Within PET-OMAD-S (machine-learned potential), zinc-blende cadmium telluride (+0.5% strain applied along the [001] axis) (remark: without LO-TO splitting) is found to have an ω_max(Γ) of 144 cm^-1. In the lab, unstrained CdTe (F-43m) shows a highest zone-centre phonon of 141 cm⁻¹ (Raman scattering).
Within PBEsol, LuSc3O6 (R3) (remark: doubtful: it includes the strain energy of another functional's geometry) is found to have a ΔE_f of -3.62 eV atom⁻¹.
Ga4NAs2Sb (Pmm2) was studied in PBEsol, where its volume per atom equals 20.5 Å³/atom.
Within PBE, Cd4ZnTe5 (Imm2) is found to have a computed smallest direct gap of 0.659 eV. As measured, Cd4ZnTe5 (alloy, F-43m) has a band gap of 1.57 eV (300 K, optical transmission cut-on).
Pt6Si2Ge (P-6) was studied in PBEsol, where its volume per atom equals 14.6 Å³/atom.
HfTi3O8 (C222) (+2.4% [010] uniaxial strain, lateral dimensions fixed) was studied in PBE (remark: doubtful), where its harmonic mean of the directional hole effective masses equals 2.894 m₀.
Within PBEsol, Sn4GeSi3 (Pmm2) (-1.2% isotropic strain within the (010) plane) is found to have a computed energy band gap of 0.00 eV.
Within PBE, CdGeAs2 (Pmn21) is found to have an E − E(I-42d ordering) of 53.83 meV/atom.
Within PBE, Mn2GaAl2Ge (P4mm) (+0.8% isotropic strain within the (001) plane) is found to have a mean density of states in a window of roughly ±0.2 eV centred on E_F of 0.313 states/eV per atom, a spin polarization near E_F of -9.04 %, a maximum spin magnetic moment on a single atom of 1.995 μB, a total energy per atom referenced to zero strain of 1.313 meV/atom and a ⟨σ_∥⟩ (tension positive) of 1.795 GPa.
Within PET-MAD-S 1.6 (machine-learned potential), GeSn4C (Imm2) is found to have a softest optical mode frequency at q = 0 (negative if unstable) of 39.69 cm^-1.
MnCo (P4/mmm) (-3% biaxial strain in the (110) plane) was studied in r²SCAN, where its DOS at the Fermi level equals 0.968 states/eV per atom, its ⟨v_F⟩ equals 3.285 10⁵ m/s, its spin polarization near E_F equals -10.39 % and its maximum spin magnetic moment on a single atom equals 3.098 μB.
Within PBEsol, Cu3Pd3Sb2 (I-4m2) is found to have a ΔE_f of -0.22 eV atom⁻¹.
Within PBE, Co2Ag (P-3m1) is found to have a mean density of states in a window of roughly ±0.2 eV centred on E_F of 0.685 states/eV per atom, a ⟨v_F⟩ of 4.122 10⁵ m/s, a spin polarization near E_F of -54.99 % and a maximum spin magnetic moment on a single atom of 1.721 μB.
Zn4S3Se (P3m1) (+1% isotropic strain within the (11-20) plane) was studied in PBEsol, where its unit-cell parameter a equals 3.857 Å, its lattice constant c equals 12.70 Å, its theoretical density equals 4.475 g/cm³, its mean nearest-neighbour (NN) spacing equals 2.346 Å, its shortest S–neighbor distance in the first coordination shell equals 2.330 Å and its first-shell S bond distance (max.) equals 2.351 Å.
HfTi4Se10 (P-3m1) (-2.4% isotropic strain within the (0001) plane) was studied in PBE+D3(BJ), where its unit-cell parameter a equals 3.449 Å, its lattice constant c equals 29.75 Å, its theoretical density equals 6.283 g/cm³, its mean nearest-neighbour (NN) spacing equals 2.552 Å, its shortest Ti–neighbor distance in the first coordination shell equals 2.534 Å and its first-shell Ti bond distance (max.) equals 2.535 Å.
Within SCAN, Pb2Sn8Se5Te5 (Cm) (-2.4% isotropic strain within the (001) plane) is found to have a computed energy band gap of 0.00 eV.
Mn2P2S3Se3 (Cm) (-1.5% isotropic strain within the (001) plane) was studied in LDA, where its net magnetic moment μ equals 0.00 μ_B/atom.
Ti3Pb (P63/mmc) (+1.2% isotropic strain within the (0001) plane) was studied in r²SCAN, where its mean density of states in a window of roughly ±0.2 eV centred on E_F equals 1.085 states/eV per atom, its total energy per atom referenced to zero strain equals 3.053 meV/atom and its ⟨σ_∥⟩ (tension positive) equals 2.459 GPa.
Within PBE, bcc titanium is found to have a mean density of states in a window of roughly ±0.2 eV centred on E_F of 2.145 states/eV per atom and a ⟨v_F⟩ of 3.053 10⁵ m/s.
Within PBEsol, K2Te3 (Pnma) (+1.5% biaxial strain in the (001) plane) is found to have a unit-cell parameter a of 16.29 Å, a lattice constant b of 10.30 Å, a lattice constant c of 4.373 Å, a theoretical density of 4.174 g/cm³, a mean nearest-neighbour (NN) spacing of 3.120 Å and a shortest K–neighbor distance in the first coordination shell of 3.508 Å. In the lab, K2Te3 (Pnma) shows a = 15.938, b = 10.097, c = 4.686 Å (diffraction, on the paper's own axes).
Within PBE, Sn3SiSe8 (Immm) is found to have a theoretical density of 5.162 g/cm³, a mean nearest-neighbour (NN) spacing of 2.580 Å, a unit-cell parameter a of 7.792 Å, a lattice constant b of 9.146 Å and a lattice constant c of 9.172 Å.
Within PBE, Na3RbF4 (Cmmm) is found to have a unit-cell parameter a of 7.122 Å, a lattice constant b of 10.03 Å, a lattice constant c of 3.520 Å, a theoretical density of 3.042 g/cm³ and a mean nearest-neighbour (NN) spacing of 2.429 Å.
Within vdW-DF, Ge2As2Te5 (P3m1) (P3m1 order with 29% unlike pairs) (remark: doubtful: it includes the strain energy of another functional's geometry) is found to have an E − E(P-3m1 order, 29% unlike pairs) of -10.69 meV/atom.
WVS2Se2 (P-6m2) (-1% uniaxial strain along [1-100]) was studied in LDA, where its mean density of states in a window of roughly ±0.2 eV centred on E_F equals 0.561 states/eV per atom and its maximum spin magnetic moment on a single atom equals 0.000 μB.